Calculated properties

With r²SCAN, we obtain for the (010) surface of Sc5SbTe5 [C2/m] a WF of 3.76 eV.

Calculations on the (110) surface of Mg3NF3 [Pm-3m] with r²SCAN yield a surface energy per unit area of 1.40 J m-2.

Calculations on the (10-1) surface of Ti2VO5 [C2/c] with r²SCAN+U+rVV10 yield a surface energy per unit area of 1.53 J m-2.

With r²SCAN+rVV10, we obtain for Au1 In1 Mg1(210) surface [F-43m] a WF of 4.10 eV.

Calculations on KMgCl3 [Pnma] with HSE06 yield a calculated E_gap of 6.56 eV.

Calculations on Al1 La1 O6 Te1 [P312] with r²SCAN yield a formation energy per atom of -2.59 eV per atom.

Calculations on the (001) surface of NiFe2O4 [P4122] with r²SCAN (remark: on (001), C next to Fe, H to O) yield an E_ads(dissociated CH4, adjacent fragments, r2SCAN) of -0.02 eV.

Calculations on B2 Ni3 Zn1(001) surface [C2/m] (slab: large) with r²SCAN yield an adsorption energy E_ads of O at the r2SCAN level of 0.05 eV, a r²SCAN adsorption energy of CO of -0.83 eV and a ΔE(O*) − ΔE(CO*) computed with r2SCAN of 0.88 eV.

With r²SCAN, we obtain for Cu4 Ga1 Pu1 [Cmmm] a maximum atomic magnetic moment μ_max of 4.89 Bohr magnetons, a saturation magnetisation μ_0M_s of 0.70 T, a spin polarization ratio at the Fermi energy (absolute value) of 23 % and a min(E_non-FM) − EFM of 5 meV per magnetic atom.

Calculations on Ba1 Ca6 O17 P4 [R-3m] with r²SCAN yield a calculated minimum vertical gap between the valence and conduction bands of 5.00 eV.

Calculations on Mn1 Na2 O4 Sn1 [P2/m] with r²SCAN+U yield a volumetric mass density of 4.96 g cm⁻³ and an energy relative to competing phases of 17 meV per atom.

Calculations on Ag1 Nb1 Pd6 [Cmmm] with r²SCAN yield a volume per atom of 15.4 Å³/atom.

Calculations on RbK3Os2O6 [P-3] with r²SCAN yield a volume per atom of 22.3 Å³/atom.

With PBE0, we obtain for MnSc7W12O48 [P1] (remark: the magnetic order is undecided) a magnetic moment of 0.06 μB/atom.

Calculations on Fe9Ga7O24 [P1] with r²SCAN+U yield a bulk modulus B of 192 GPa.

Calculations on O48 Pt1 Sc7 W12 [P1] with r²SCAN (remark: the magnetic order is undecided) yield a maximum atomic magnetic moment μ_max of 0.52 Bohr magnetons, a saturation magnetisation μ_0M_s of 0.01 T and a min(E_non-FM) − EFM of 0.0 meV per magnetic atom.

With r²SCAN+rVV10, we obtain for Se1 Sn3 Te2 [P-3m1] a formation energy per atom of -0.33 eV per atom.

With r²SCAN, we obtain for Bi2 Li1 Pd2 [P-6m2] a bulk modulus B of 86 GPa.

Calculations on Fe13Ag3 [P4/mmm] with r²SCAN yield a bulk modulus B of 156 GPa.

With r²SCAN, we obtain for Cu2 Se3 Si1 Te1 Zn1 [Cm] a shear modulus of elasticity of 30 GPa and a modulus of elasticity in tension of 79 GPa.

Calculations on ordered GeSe0.5S0.5 [P21/m] with G0W0 with the Wannier-Mott model (from r²SCAN) (remark: with the binding by the Wannier-Mott model) yield a calculated optical band gap (G0W0-BSE) of 1.70 eV. Experiment gives GeSe0.5S0.5 (alloy, Pnma) a band gap of 1.38 eV (polarised absorption and photoreflectance).

With r²SCAN, we obtain for L12 Fe3Pt [Pm-3m] a degree of elongation of the equilibrium particle shape of 1, a flatness of the Wulff polyhedron of 1, a Wulff-shape surface energy Σγ_hkl A_hkl/ΣA_hkl of 2.179 J m-2, a 5 nm particle formation energy of 0.064 eV per atom and a particle sphericity from the Wulff construction of 0.98.

Calculations on ordered In0.5GaAl0.5O3(120) surface [Pna21] (atoms: as cut) with r²SCAN yield a depth of the valence band maximum below the vacuum level in semilocal DFT of 7.01 eV and an electron affinity (semilocal DFT) of 3.87 eV.

Calculations on scheelite-type barium molybdate [I41/a] with the study of doping limits (r²SCAN, against HSE06's band edges) yield an EF − EV at the p-type doping limit of 1.46 eV.